First-principles data

Ti5In in P-62m ((0001) in-plane biaxial strain of +0.5%) was studied in r2SCAN, where its cell parameter a equals 5.125 angstrom, its lattice parameter c equals 4.743 angstrom, its density equals 5.451 g/cm^3, its mean nearest-neighbour (NN) spacing equals 2.916 angstrom, its minimum distance from Ti to its nearest neighbors equals 2.910 angstrom and its largest Ti–ligand distance in the first coordination shell equals 2.978 angstrom. Within PBEsol, Ni3C in R-3c (-1% biaxial strain in the (10-10) plane) (remark: without LO-TO splitting) is found to have a highest phonon wavenumber at q = 0 (without LO–TO splitting) of 717 cm^-1. GeBi2Te4 in R-3m (-1.5% uniaxial strain parallel to [1-100]) was studied in r²SCAN+rVV10, where its mean strain normal to the load axis equals 0.484 %. K2SiN2 in I4/mmm was studied in PBEsol (remark: doubtful), where its mean electronic dielectric constant ε_∞ equals 3.484 and its n_avg (long-wavelength limit, mean over directions) equals 1.867. Within r²SCANh, RbOsF6 in R-3 is found to have a cell volume per atom of 15.8 Å3/atom. Within AM05, In2PdNi in P4/mmm (remark: without LO-TO splitting) is found to have a highest phonon wavenumber at q = 0 (without LO–TO splitting) of 195 cm^-1. Within PBEsol, Ag2CdGeS4 in I-42m (uniaxial ε_[100] = +2%, ε_⊥ = 0) (remark: without LO-TO splitting) is found to have a highest phonon wavenumber at q = 0 (without LO–TO splitting) of 353 cm^-1. Within vdW-DF2, CaNi2InZn2 in P-3m1 is found to have a cell volume per atom of 19.4 Å3/atom. CaIrO3-type magnesium metasilicate (+1% uniaxial strain parallel to [010]) was studied in PBEsol, where its computed E_g^dir equals 4.853 eV. In the lab, unstrained MgSiO3 (enstatite, Pbca) shows a band gap of 8.8 eV (300 K, normal-incidence specular reflectance). Within PBEsol, zinc germanium nitride in R-3m is found to have a direction-averaged hole mass m_h (harmonic mean) of 0.621 m_0, a shear modulus (VRH average) of 102.1 GPa, a Hill-averaged Young's modulus of 264.5 GPa, an elastic modulus C11 of 444.5 GPa and an elastic modulus C12 of 126.6 GPa. Rb2BiSbO4 in C2 (uniaxial ε_[100] = +3%, ε_⊥ = 0) was studied in r2SCAN (remark: without LO-TO splitting), where its highest phonon wavenumber at q = 0 (without LO–TO splitting) equals 608 cm^-1. BaAgZnAs2 in I-4m2 (on the lattice of BaCuZnAs2) was studied in r2SCAN, where its basal-plane resistivity due to electron-phonon scattering at room temperature equals 47.60 μΩ-cm, its c-axis electron-phonon resistivity at room temperature equals 60.55 μΩ-cm, its λ_e-ph equals 0.629 and its electron MFP at room temperature equals 4.076 nm. ordered Sn0.4Si0.1Ge0.5 in Cm was studied in r²SCAN+rVV10, where its DOS near E_F (about ±0.4 eV) equals 0.041 states/eV per atom. Within r²SCAN+D3(BJ), Ca2IrNi in R3m (lattice fixed to that of Sr2IrNi) (remark: without LO-TO splitting) is found to have a highest phonon wavenumber at q = 0 (without LO–TO splitting) of 245 cm^-1. Within GAM, Ti6Zn2C in P-62m is found to have a formation enthalpy of -0.05 eV per atom. LiMg2GaS4 in I-42m was studied in PBEsol+D3, where its direction-averaged hole mass m_h (harmonic mean) equals 0.691 m_0. Within AM05, sodium selenate in I-42m is found to have a mean electronic dielectric constant ε_∞ of 2.120, a n_avg (long-wavelength limit, mean over directions) of 1.456 and an optical birefringence (extraordinary minus ordinary) of 0.004. When Na2SeO4 (Fddd) is measured, the refractive index is 1.506 (powder, at 589 nm, least principal value, grain immersion). Within vdW-DF3-opt1, ordered BaZn0.5Cd1.5Ge2 in C222 is found to have a DOS near E_F (about ±0.2 eV) of 0.241 states/eV per atom. Within PBEsol, In3N2As in Cm is found to have a cell volume per atom of 18.9 Å3/atom. Within r2SCAN, LiAlC in F-43m is found to have a mean κ_lat (T = 300 K) of 42.87 W/mK and an average lattice thermal conductivity of the isotopically pure crystal at room temperature of 43.27 W/mK. Sn3Si7 in I-4m2 (-3% uniaxial strain along [110]) was studied in r2SCAN, where its computed energy band gap equals 0.00 eV. B2 MnZn in Pm-3m was studied in HSE06, where its cell volume per atom equals 15.6 Å3/atom. When it is measured, the volume is 14.47 Å³/atom (diffraction). Within LDA (VWN), NbNi2Si2 in P4/mbm is found to have a DOS near E_F (about ±0.2 eV) of 0.613 states/eV per atom. Zr2AgIn in Cmmm (lattice fixed to that of Zr2ZnIn) was studied in r2SCAN, where its computed energy band gap equals 0.00 eV. Within AM05, ordered Ta0.5Nb0.5Pt in C2/m (remark: doubtful: it includes the strain energy of another functional's geometry) is found to have a mixing energy relative to NbPt and TaPt in the Pmma structure of -3.845 meV/atom. Within HSEsol, GdSnN in P4/nmm (external pressure of 1 GPa) is found to have a cell volume per atom of 21.5 Å3/atom. ordered Sn0.5Ge0.5S0.5Te0.25Se0.25 in Pm was studied in r²SCAN+rVV10, where its cell volume per atom equals 25.5 Å3/atom. Mg7CdO8 in R-3m was studied in mTASK, where its computed E_g^dir equals 3.993 eV. Within LDA, ordered Mg0.2Cd0.2Hg0.6S in R3m is found to have a formation enthalpy of -0.58 eV per atom. wurtzite CdTe in P63mc (at 8 GPa) was studied in HSEsol, where its computed E_g^dir equals 2.006 eV. Experimentally, CdTe (P63mc) has a band gap of 1.47 eV (film, UV-Vis absorption). cubic spinel Zn2GeO4 in Fd-3m was studied in PBEsol, where its computed energy band gap equals 1.40 eV. Experiment gives Zn2GeO4 (R-3) a band gap of 4.68 eV. Within r2SCAN, NbTiCN in P-6m2 is found to have a DOS near E_F (about ±0.2 eV) of 0.440 states/eV per atom.